Formula  Symmetry  System  Theory  Remark  Result  experiment
TaW$_4$Cr$_4$  I4/mmm  -  DFT (r2SCAN)  -  density of states N(E) averaged over approximately E$_F$ ± 0.2 eV 0.494 states/eV per atom; shear modulus (VRH average) 124.1 GPa; aggregate Young's modulus Y (VRH) 324.6 GPa; elastic constant C$_{11}$ 487.0 GPa; elastic constant C$_{12}$ 179.5 GPa; elastic constant C$_{13}$ 179.8 GPa  -
Al3P2As  Immm  -  DFT (LDA)  -  density of states N(E) averaged over approximately E$_F$ ± 0.2 eV 0.351 states/eV per atom  -
Na$_2$CuSnCl$_6$  R3  pressurized to 2 GPa  DFT (PBEsol)  -  density of states N(E) averaged over approximately E$_F$ ± 0.2 eV 0.187 states/eV per atom  -
Ba$_2$PtCu  R3m  -  optB88-vdW  -  density of states N(E) averaged over approximately E$_F$ ± 0.2 eV 0.871 states/eV per atom; ⟨v$_F$⟩ 3.253 10⁵ m/s  -
MnCo$_3$  P$\bar{6}$m2  -  OFR2  doubtful  density of states N(E) averaged over approximately E$_F$ ± 0.2 eV 1.199 states/eV per atom; ⟨v$_F$⟩ 2.891 10⁵ m/s; electron spin polarization in an energy window around E$_F$ -2.93 %; largest atomic spin magnetic moment 1.605 Bohr magnetons  Co0.75Mn0.25 (alloy, Fm-3m): ordered moment 0.6 μB (for Co, average moment)
Hf$_2$Rh$_2$Zn  Immm  in the Hf$_2$Co$_2$Zn lattice  DFT (r2SCAN)  -  density of states N(E) averaged over approximately E$_F$ ± 0.2 eV 0.702 states/eV per atom  -
SrFeHgGa$_2$  P4/mmm  -  WC  not the ground state; doubtful  density of states N(E) averaged over approximately E$_F$ ± 0.2 eV 0.450 states/eV per atom  -
BaRu2Sb2  I4/mmm  -  hybrid DFT (HSE06)  -  density of states N(E) averaged over approximately E$_F$ ± 0.2 eV 0.251 states/eV per atom  -
CuHgF$_5$  C2/m  -  SCAN+rVV10  -  density of states N(E) averaged over approximately E$_F$ ± 0.2 eV 0.206 states/eV per atom; electron spin polarization in an energy window around E$_F$ 28.80 %; largest atomic spin magnetic moment 1.161 Bohr magnetons  -
PuAu$_5$  P6/mmm  -  hybrid DFT (HSE06)  -  density of states N(E) averaged over approximately E$_F$ ± 0.2 eV 0.477 states/eV per atom; electron spin polarization in an energy window around E$_F$ 35.05 %; largest atomic spin magnetic moment 5.046 Bohr magnetons  -
CaLaZn  I4mm  uniaxial ε_[100] = +1.6%, ε$_⊥$ = 0  DFT (r2SCAN)  -  density of states N(E) averaged over approximately E$_F$ ± 0.2 eV 0.891 states/eV per atom; ⟨v$_F$⟩ 2.724 10⁵ m/s; strain energy 1.399 meV per atom; tension-positive uniaxial stress 0.886 GPa  -
WRu$_4$NiAl$_2$  R$\bar{3}$m  biaxially strained by -1.2% in the (10$\bar{1}$0) plane  HSEsol  -  density of states N(E) averaged over approximately E$_F$ ± 0.2 eV 0.449 states/eV per atom  -
K$_2$N$_2$Cl  C2/m  ε_[100] = +2.25%, uniaxial  DFT (LDA)  -  density of states N(E) averaged over approximately E$_F$ ± 0.2 eV 0.488 states/eV per atom; strain energy 0.667 meV per atom; tension-positive uniaxial stress 0.414 GPa  -
MoB  I4$_1$/amd  -  SCAN+rVV10  -  density of states N(E) averaged over approximately E$_F$ ± 0.2 eV 0.305 states/eV per atom  -
FeCo$_7$  Pmmm  -  PBEsol+SOC  -  density of states N(E) averaged over approximately E$_F$ ± 0.2 eV 1.068 states/eV per atom; largest atomic spin magnetic moment 2.549 Bohr magnetons; maximum absolute site-resolved orbital moment m$_{orb}$ 0.080 Bohr magnetons  -
TaZn$_7$  Fm$\bar{3}$m  ε_[111] = +1.5%, uniaxial  hybrid DFT (HSE06)  -  density of states N(E) averaged over approximately E$_F$ ± 0.2 eV 0.177 states/eV per atom  -
MnIr$_2$Al$_4$  R$\bar{3}$m  -  DFT (PBEsol)  -  density of states N(E) averaged over approximately E$_F$ ± 0.2 eV 0.327 states/eV per atom; electron spin polarization in an energy window around E$_F$ -19.30 %; shear modulus (VRH average) 78.40 GPa; aggregate Young's modulus Y (VRH) 203.9 GPa; elastic constant C$_{11}$ 300.6 GPa; elastic constant C$_{12}$ 138.9 GPa  -
BaCaMn4Bi4  Pm  -  DFT (PBEsol)  not the ground state  density of states N(E) averaged over approximately E$_F$ ± 0.2 eV 0.680 states/eV per atom; electron spin polarization in an energy window around E$_F$ -12.86 %; largest atomic spin magnetic moment 3.619 Bohr magnetons  -
PdSn$_4$  Ccce  -  MS-PBEl  -  density of states N(E) averaged over approximately E$_F$ ± 0.2 eV 0.322 states/eV per atom  -
FePt6Ni  P4/mmm  -1% biaxial strain in the (001) plane  WC  -  density of states N(E) averaged over approximately E$_F$ ± 0.2 eV 1.113 states/eV per atom; largest atomic spin magnetic moment 3.150 Bohr magnetons  -
2H-NbTe$_2$  -  -  DFT (LDA)  -  density of states N(E) averaged over approximately E$_F$ ± 0.2 eV 1.007 states/eV per atom  -
RuCo$_3$Ag  R3m  pressurized to 8 GPa  TM  -  density of states N(E) averaged over approximately E$_F$ ± 0.2 eV 1.149 states/eV per atom; electron spin polarization in an energy window around E$_F$ -36.31 %; largest atomic spin magnetic moment 1.789 Bohr magnetons  -
Er3GaO  Pm-3m  -  PBEsol+SOC  -  density of states N(E) averaged over approximately E$_F$ ± 0.2 eV 3.448 states/eV per atom; largest atomic spin magnetic moment 2.282 Bohr magnetons; maximum absolute site-resolved orbital moment m$_{orb}$ 3.488 Bohr magnetons  -
Hf2CoSi2  C2/m  -  DFT (PBEsol)  -  density of states N(E) averaged over approximately E$_F$ ± 0.2 eV 0.626 states/eV per atom  -